First-principles data

WC predicts that wurtzite ZnS (-2.4% biaxial strain in the (0001) plane) has a cell volume per atom of 19.1 Å^3/atom. Measurements on unstrained ZnS (P63mc) find a volume of 19.81 Å³/atom (diffraction).
LDA gives RhCo3Pt [#160] (+0.8% biaxial strain in the (0001) plane) a N(E) within ~0.2 eV of EF of 1.371 states/eV per atom, a spin polarisation in the vicinity of the Fermi level of -26.49 % and a largest local magnetic moment (spin contribution) of 1.686 Bohr magnetons.
PW91 gives ordered Ga0.5Al0.5As [#8] (+1.6% uniaxial strain along [100]) a conduction-band effective mass of 0.07 m₀.
PET-OMAD-S (machine-learned potential) predicts that Hf4Zr3N7 [#166] (+4.5% shear strain between [0001] and [1-100]) has a strain-induced change in total energy of 13.63 meV per atom and a σ_shear of 8.276 GPa.
PET-OMAD-S (machine-learned potential) predicts that NbSiC2 [#156] has a G_VRH of 71.17 GPa, a Young's modulus E in the Hill approximation of 190.4 GPa, an elastic stiffness c11 of 323.4 GPa, an elastic stiffness c12 of 113.5 GPa, an elastic stiffness c13 of 127.2 GPa and an elastic stiffness c33 of 387.5 GPa.
PBE+D3(BJ) gives HfZrNbSe6 [#156] a ΔEf of -1.14 eV atom⁻¹.
GGA-PBE predicts that RbK2Mn2F7 [#139] (+1% biaxial strain in the (001) plane) (remark: not the ground state) has a net spin moment of 0.83 Bohr magnetons per atom.
LDA gives a 2D slab of MgSn2O3 a CBM depth below vacuum of 2.88 eV.
LDA predicts that Sr2AlNbO6 [#123] (-3% biaxial strain in the (100) plane, other dimensions held) has a conduction-band effective mass of 0.38 m₀.
GGA-PBE gives GeZr2SiO8 [#44] an energy measured from that of the Cmm2 ordering with an unlike-pair fraction of 60% of -0.053 meV per atom.
PBE+U predicts that BiNi3F12 [#229] has a computed E_CBM − E_VBM over the mesh k-points only (may exceed the true Eg, taken as 0 if below 0.1 eV) of 0.00 eV.
LDA predicts that AsI3 [#148] (at 2 GPa) has a direction-averaged hole mass mh (harmonic mean) of 0.646 m₀.